Simulation summary

crystal & symmetry & measured & theory & result \\
\hline
tetragonal CsAuCl$_{3}$ perovskite & - & a = 7.49, c = 10.87 Å (tetragonal perovskite superlattice) & HSE06 & lattice constant a 7.660 Å; lattice constant c 11.214 Å \\
ordered In$_{0.5}$Al$_{0.5}$P & #122 & - & PBEsol & lattice constant a 5.669 Å; lattice constant c 11.301 Å \\
CuP2 & P21/c & volume = 16.14 Å³/atom (diffraction) & BLYP & volume 18.3 Å³/atom \\
Zr$_{5}$Pb$_{3}$ & #193 & volume = 23.04 Å³/atom (diffraction) & revTPSS & volume 23.1 Å³/atom \\